zinc-blende beryllium telluride
functional: r²SCAN+D4
shear modulus of a randomly oriented polycrystal: 43.4 GPa
Young's modulus (isotropic average): 105 GPa
effective isotropic Poisson ratio: 0.211
single-crystal elastic constant C11: 103 GPa
single-crystal elastic constant C12: 39.4 GPa
single-crystal elastic constant C13: 39.4 GPa
experiment: BeTe (F-43m): C11 = 89 GPa (film, Raman frequencies of folded acoustic phonons)

double perovskite cesium sodium iron chloride
functional: LAK
net spin moment: 0.5 μB/atom

Tl4PbTe3 (I4/mcm)
functional: PBE+D3
volume: 32 Å^3/atom
experiment: volume = 31.96 Å³/atom (diffraction)

orthorhombic ZnErCsSe<sub>3</sub> (Cmcm)
functional: r2SCAN meta-GGA
length of lattice vector a: 4.124 Å
b-axis length: 16.074 Å
c-axis lattice parameter: 10.878 Å
experiment: a = 4.117, b = 15.816, c = 10.857 Å (153 K, diffraction, on the paper's own axes)

rhombohedral chromium(III) sulphate (Cr<sub>2</sub>(SO<sub>4</sub>)<sub>3</sub>) (R-3)
functional: HSEsol
ΔE<sub>f</sub>: -1.8 eV atom⁻¹
experiment: formation enthalpy = -695.7 kcal/mol, or -1.775 eV/atom (298 K)

Rh2TiSn (I4/mmm)
functional: PET-MAD (a learned potential that was trained on r²SCAN), at its own relaxed structure and not DFT's
volume: 16 Å^3/atom

zinc-blende cuprous chloride (F-43m)
functional: MS2
single-crystal elastic constant C33: 61.2 GPa
single-crystal elastic constant C44: 11.0 GPa
single-crystal elastic constant C66: 11.0 GPa
experiment: C44 = 14.5 GPa (sphalerite, 300 K)

tetragonal zinc arsenide (Zn<sub>3</sub>As<sub>2</sub>) (P4<sub>2</sub>/nmc), at the r2SCAN geometry
functional: evGW0
calculated E<sub>g</sub>^dir: 0.63 eV
experiment: Zn3As2 (I41/acd): band gap = 1.0 eV